DFT results

When delafossite GaCuO2 is calculated with an optimally tuned hybrid with spin-orbit coupling, the calculated band gap is 2.93 eV. In experiments on GaCuO2 (R-3m), the band gap is 2.55 eV (powder, optical absorption).

We ran HSE06 on hexagonal GaTe (P6_3/mmc) and found that its calculated band gap is 0.95 eV. Experimentally, GaTe (P63/mmc) has a smallest direct gap of 1.45 eV (film, optical transmission).

We ran vdW-DF-cx on Pb2SrCl6 (P31m) and found that its calculated band gap is 3.04 eV.

When LiRhF4 (P2/c) is calculated with HSE06, the calculated band gap is 3.80 eV.

We ran HSE06 on VTaLi2O6 (R3) and found that its calculated band gap is 4.07 eV.

When La2IrI (R-3m) is calculated with LDA, the calculated band gap is 0.00 eV.

When SnK2O3 (Pnma) is calculated with HSE06, the calculated band gap is 3.93 eV.

When CoMgGe2 (Pbam) (no spin) is calculated with r²SCAN, the calculated band gap is 0.00 eV.